{"compound": "H2 Yb1(001) surface", "space_group": "Pnma, No. 62", "system": "9.8 Å thick", "method": "DFT-HSE06", "remark": "4f levels left out", "electron affinity (EA) [eV]": 1.3}
{"compound": "K2 Se3(110) surface", "space_group": "Cmc2₁, No. 36", "system": "17.9 Å thick", "method": "DFT (LDA)", "electron affinity (EA) [eV]": 3.7}
{"compound": "Ag2 O1", "system": "(111) film, approximately 11 Å thick, with S on the outermost O sites", "method": "HSE06+D3(BJ)", "electron affinity (EA) [eV]": 4.2}
{"compound": "Ge2 N2 O1", "system": "(110) film, approximately 9 Å thick, with P on the outermost N sites", "method": "DFT-r2SCAN", "electron affinity (EA) [eV]": 5.0}
{"compound": "Bi1 Sb1 Te3", "system": "sheet", "method": "DFT-PBEsol", "electron affinity (EA) [eV]": 4.4}
{"compound": "Y3C2Br", "space_group": "P-3m1", "system": "(11-20) surface, 7.2 Å film", "method": "DFT-HSE06", "electron affinity (EA) [eV]": 1.8}
{"compound": "β-V2O5", "space_group": "P21/m", "system": "sheet, 2 layers", "method": "optB88-vdW", "electron affinity (EA) [eV]": 7.3, "experiment": "V2O5 (Pmmn): electron affinity 6.46 eV"}
{"compound": "ordered Sn₀.₅Ge₀.₅Se₀.₅Te₀.₅(112̄0) surface", "space_group": "R3m, No. 160", "system": "4.2 Å thick", "method": "DFT-PBE", "electron affinity (EA) [eV]": 3.8}
{"compound": "ordered InP₀.₈As₀.₂(112̄0) surface", "space_group": "R3m, No. 160", "system": "6.4 Å thick", "method": "AM05", "electron affinity (EA) [eV]": 4.3}
{"compound": "ZrTiO4", "system": "(100) film, about 8 Å thick", "method": "DFT-PBEsol", "electron affinity (EA) [eV]": 3.9}
{"compound": "Hf1 S1 Se1", "space_group": "C2/m, No. 12", "system": "sheet, number of layers: 3", "method": "HSE06@PBE", "electron affinity (EA) [eV]": 4.8}
{"compound": "In3Ga3Se5Te", "space_group": "Cm", "system": "sheet, 2 layers", "method": "r2SCAN+rVV10", "remark": "doubtful", "electron affinity (EA) [eV]": 4.0}
{"compound": "As1 K1 Mg1(112̄0) surface", "space_group": "P6₃mc, No. 186", "system": "4.5 Å thick", "method": "HSE06@PBE", "electron affinity (EA) [eV]": 1.8}
{"compound": "Al2Se3", "space_group": "Cc", "system": "(010) surface, 6.7 Å film", "method": "DFT-r2SCAN", "electron affinity (EA) [eV]": 3.6}
{"compound": "litharge (PbO)", "system": "sheet, number of layers: 5", "method": "r2SCAN+rVV10", "electron affinity (EA) [eV]": 2.6}
{"compound": "antifluorite K₂O(110) surface", "system": "6.7 Å thick", "method": "r2SCAN+D3(BJ)-ATM", "electron affinity (EA) [eV]": 1.2}
{"compound": "Li2MnO2", "space_group": "P-3m1", "system": "(0001) surface, 5.2 Å film", "method": "PBEsol+U", "electron affinity (EA) [eV]": 0.8}
{"compound": "Al2PAs", "space_group": "R3m", "system": "(11-20) surface, 9.9 Å film", "method": "HSE03", "electron affinity (EA) [eV]": 4.5}
{"compound": "cubic ScN(001) surface", "system": "15.8 Å thick", "method": "HSE03", "electron affinity (EA) [eV]": 3.2}
{"compound": "Cd1 Pb1 Se1 Te1(112̄0) surface", "space_group": "R3m, No. 160", "system": "4.4 Å thick", "method": "DFT-PBE", "electron affinity (EA) [eV]": 3.2}
{"compound": "ordered PbSe₀.₅Te₀.₅(010) surface", "space_group": "Pmc2₁, No. 26", "system": "22.6 Å thick", "method": "DFT-PBE", "electron affinity (EA) [eV]": 3.3}
{"compound": "α-GeSe", "space_group": "Pnma, No. 62", "system": "sheet, number of layers: 3", "method": "WC", "electron affinity (EA) [eV]": 3.7, "experiment": "GeSe (Pnma): electron affinity 4.27 eV (ionisation energy less the band gap)"}
{"compound": "wurtzite InAs(112̄0) surface", "space_group": "P6₃mc, No. 186", "system": "4.3 Å thick", "method": "DFT (LDA)", "electron affinity (EA) [eV]": 3.8, "experiment": "InAs (cubic, F-43m): electron affinity 4.9 eV"}
{"compound": "PtSiS", "space_group": "P213", "system": "(001) surface, 11.7 Å film", "method": "DFT-PBE", "electron affinity (EA) [eV]": 4.9}
{"compound": "Al1 As2 B1(112̄0) surface", "space_group": "R3m, No. 160", "system": "3.7 Å thick", "method": "DFT-PBE", "electron affinity (EA) [eV]": 4.0}
{"compound": "epsilon-GaTe", "space_group": "P6̄m2, No. 187", "system": "sheet, 1-layer slab", "method": "optB86b-vdW", "electron affinity (EA) [eV]": 3.9}
{"compound": "ordered Mg₀.₇₅Zn₀.₂₅S(112̄0) surface", "space_group": "R3̄m, No. 166", "system": "3.6 Å thick", "method": "PBEsol+D3", "electron affinity (EA) [eV]": 2.8}
{"compound": "cubic InN(110) surface", "system": "8.8 Å thick", "method": "DFT-PBE", "electron affinity (EA) [eV]": 4.7, "experiment": "InN (P63mc): electron affinity 5.8 eV"}
{"compound": "zincblende GaP(110) surface", "system": "3.8 Å thick", "method": "PBE+D4", "electron affinity (EA) [eV]": 3.8, "experiment": "electron affinity 3.45 eV (single crystal, (110) face, cleaved surface, approximate preliminary value, photoemission)"}
{"compound": "cubic ZnTe(110) surface", "system": "13.1 Å thick", "method": "DFT (LDA)", "electron affinity (EA) [eV]": 4.0, "experiment": "ZnTe (zincblende, F-43m): electron affinity 3.53 eV (300 K)"}
{"compound": "ordered InP₀.₄As₀.₂Sb₀.₄(112̄0) surface", "space_group": "R3m, No. 160", "system": "6.5 Å thick", "method": "DFT-PBEsol", "electron affinity (EA) [eV]": 4.6}
{"compound": "rh-In₂O₃(0001) surface", "system": "4.9 Å thick", "method": "HSE06@PBE", "electron affinity (EA) [eV]": 4.2, "experiment": "In2O3 (Ia-3): electron affinity 4.5 eV"}